Computed values

PtTaS2Se2 (space group P-3m1) by PBE+D3(BJ) → N(E) within ~0.4 eV of E_F 0.309 states/eV per atom
Al5Ni (001) (space group P2/m), 6.5 Å thick layer by DFT (r2SCAN) → work function Φ 4.13 eV
Cu2TeS2Se2 (space group Fmm2), isolated sheet, 1-layer-thick film by PBE+D3(BJ) → average nearest-neighbor distance ⟨d_NN⟩ 2.369 Å, thickness between the outermost atoms 2.908 Å, unit-cell edge length a 7.621 Å, unit cell dimension b 7.791 Å
ordered Mg0.5Zn0.5O (space group P-4m2), neutral hydrogen in an interstitial position (H_{i}), 32-atom cell, chemical potentials of the pure elements by MACE-MPA-0+D3(BJ) (machine-learned potential) → E_f 1.00 eV
GeC, sheet by RPBE+D3 → valence band maximum below the vacuum level 4.74 eV
NiHfSi (space group I-4m2), neutral silicon-site vacancy (V_{Si}), biaxial ε_∥ = -0.75%, (001) plane in the ordered lattice's basis, cell size 24 atoms by PBE0 → computed largest energy gap near the Fermi level 0.701 eV, computed electronic gap between occupied and empty levels 0.701 eV
Sn2Si4C5Ge (space group P3m1) by DFT (PBEsol) → N(E) within ~0.4 eV of E_F 0.142 states/eV per atom
elemental iron (Fe) (space group Fm-3m), (001) facet, 3.4 Å thick layer by DFT (r2SCAN) → magnetization M 2.86 μB per atom
ordered Cd0.5Zn0.5Se (space group P3m1) by vdW-DF2 → atomic volume 29.5 Å³ per atom
Ti2BaAs2O (space group P4/mmm), neutral interstitial arsenic (As_{i}), 24-atom cell, chemical potentials of the pure elements by DFT (r2SCAN) (remark: doubtful: it includes the strain energy of another functional's geometry) → E_f 1.70 eV
Ti2CN (110) (space group P4/mmm), 6.4 Å thick layer by DFT (PBE) → E_surf 1.38 J/m^2
potassium hexafluorotitanate(IV) (K2TiF6) (space group P-3m1), barium replacing potassium (Ba_{K}), substituted fraction x = 1/6 by DFT (PBE) → cell spin magnetic moment 1 Bohr magnetons, maximum spin magnetic moment on a single atom 0.239 Bohr magnetons
NiPt7 (space group Fmmm), close pair by DFT (r2SCAN) (remark: doubtful) → pair interaction energy E_int (negative values indicate attraction) -0.418 eV
carbon (C), boron substitutional (B_{C}) in a sheet, 12.5% B-doped by DFT (PBEsol) → computed electronic gap between occupied and empty levels 0.000 eV
Ruddlesden–Popper Sr3Ti2O7 (space group I4/mmm), N substituting for O (site 3 of 3), 3.57% N by LAK → computed electronic gap between occupied and empty levels 1.128 eV
Ga3InSe3S (space group P3m1), neutral sulfur antisite on the indium site (S_{In}), supercell size: 32 atoms by vdW-DF-cx → computed largest energy gap near the Fermi level 0.783 eV, computed electronic gap between occupied and empty levels 0.000 eV
ordered In0.125Ga0.875Se (space group P3m1), neutral lithium in an interstitial position (Li_{i}), 48-atom cell, chemical potentials of the pure elements by DFT (LDA) (remark: doubtful: it includes the strain energy of another functional's geometry) → E_f -0.45 eV
ordered In0.5Al0.5N (space group R3m), zinc replacing indium (Zn_{In}), substituted fraction x = 1/7 by DFT (PBEsol) (remark: doubtful: the moment doesn't fit the electron count, so bands are partly filled on this k-mesh) → computed largest energy gap near the Fermi level 0.848 eV, computed electronic gap between occupied and empty levels 0.000 eV; vs measured: In0.5Al0.5N (alloy, wurtzite, P63mc): optical gap = 2.56 eV (film, sputtered on sapphire, degenerate n-type 10^20-10^21 cm-3, Burstein-Moss shifted)
AgLi4Cl5 (space group I4/mmm), selenium replacing chlorine (Se_{Cl}) (next to 1 Ag and 5 Li), 10% Se-doped by hybrid DFT (HSE06) (remark: doubtful) → computed largest energy gap near the Fermi level 2.850 eV
rhombohedral potassium niobium oxide (space group R3m), chlorine replacing oxygen (Cl_{O}), 16.7% Cl-doped by DFT (LDA) → computed largest energy gap near the Fermi level 1.254 eV, computed electronic gap between occupied and empty levels 0.000 eV
AlInO3 (space group R3c) by MACE-MPA-0 (machine-learned potential) → atomic volume 10.6 Å³ per atom
stannite HgCu2SiTe4 (space group I-42m), antimony replacing mercury (Sb_{Hg}), substituted fraction x = 1/4 by DFT (r2SCAN) → unit-cell edge length a 6.257 Å, unit cell dimension c 11.64 Å, average distance from the dopant site to its 4 nearest neighbors 2.996 Å, change in average atomic volume 1.686 %
PbCaTe2, film with its surfaces parallel to the (11-20) planes, ~9 Å thick ({110} of the parent cubic lattice) by HSE06@PBE → computed direct band gap 2.227 eV
titanium(IV) sulfide (TiS2) (space group P-3m1) by PBE+D3(BJ) → atomic volume 17.9 Å³ per atom; vs measured: volume = 18.96 Å³/atom (diffraction)